Calculated properties

Formula  Space group  System  measured  Theory  Shear modulus [GPa]  Young's modulus [GPa]
tetragonal Fe3B  I-4  -  Fe3B (amorphous): Young's modulus 178 GPa  r2SCAN  95  245
CuMg$_{2}$InSe$_{4}$  Cm, monoclinic  -  -  r2SCAN+rVV10  18  49
AgCuZnGeTe$_{4}$  I$\bar{4}$, tetragonal  -  -  r2SCAN+rVV10  21  57
KAlTe$_{2}$  I4/mcm, tetragonal  -  -  r2SCAN+rVV10  16  39.2
Ti$_{3}$WC$_{4}$  I4/mmm, tetragonal  -  -  r2SCAN  226  542
K2SrF4  I-42d  -  -  r2SCAN  24  62
half-Heusler YPdSb  -  -  -  r2SCAN  48  123
rubidium hydroxide  P2$_{1}$/m, monoclinic  -  -  r2SCAN  9  25
CaPbTe$_{2}$  R$\bar{3}$m, rhombohedral  -  -  r2SCAN+rVV10  25  64
NbGaGe  Cmcm, orthorhombic  -  -  r2SCAN  96  235
NaGaZrO$_{4}$  Pmc2$_{1}$, orthorhombic  -  -  r2SCAN  68  172
Li2HgSnSe4  I-42m  -  -  r2SCAN  14  37
zinc blende silver iodide  -  -  AgI (wurtzite, P63mc): shear modulus 4.39 GPa (298 K, Hill average of measured single-crystal constants, ultrasonic pulse); AgI (β, P63mc): Young's modulus 12 GPa  r2SCAN  5  14
spinel mercury chromium sulfide  -  -  -  r2SCAN  34  91
TlPt$_{2}$S$_{3}$  P$\bar{3}$m1, trigonal  -  -  r2SCAN  21  52
double perovskite Ba$_{2}$ZnMoO$_{6}$  -  -  -  r2SCAN  64  166
LiTlCl$_{4}$  C2/m, monoclinic  -  -  r2SCAN+rVV10  10  25
Hf$_{3}$CuO  Cmcm, orthorhombic  -  -  r2SCAN  83  214
Sc$_{2}$Fe$_{3}$Al  P6$_{3}$/mmc, hexagonal  -  -  r2SCAN  67  166
In$_{3}$CrO$_{6}$  R$\bar{3}$, rhombohedral  -  -  r2SCAN  72  190
rhodonite (manganese metasilicate)  P$\bar{1}$, triclinic  -  -  r2SCAN+U  45  118
niobium tin carbide MAX phase  -  -  Young's modulus 216 GPa  r2SCAN  85  220
InSbS$_{4}$  I$\bar{4}$, tetragonal  -  -  r2SCAN  8  20
wurtsalt ZnZrN$_{2}$  -  -  -  r2SCAN+rVV10  89  231
ordered Cd$_{0.8}$Zn$_{0.2}$Te  R3m, rhombohedral  -  -  r2SCAN+rVV10  15  40
RbCaF3  Pm-3m  -  shear modulus 27.28 GPa (perovskite, 298 K, Hill average of measured single-crystal constants, ultrasonic pulse)  r2SCAN  30  76
ThTe  Pm-3m  -  -  r2SCAN  54  135
hafnium nitride  P6$_{3}$/mmc, hexagonal  -  HfN (Fm-3m): shear modulus 141 GPa (isotropic average); HfN (NaCl type, Fm-3m): Young's modulus 464 GPa  r2SCAN  176  435
BaYSb  I4/mmm, tetragonal  non-spin-polarized  -  r2SCAN  16.2  42.1
Ni5SnAs  P4/mmm  -  -  r2SCAN  55  150
ordered SrSe$_{0.25}$S$_{0.75}$  C2/m, monoclinic  -  -  r2SCAN  34  82
YI$_{2}$Cl  C2/m, monoclinic  -  -  r2SCAN+rVV10  5  12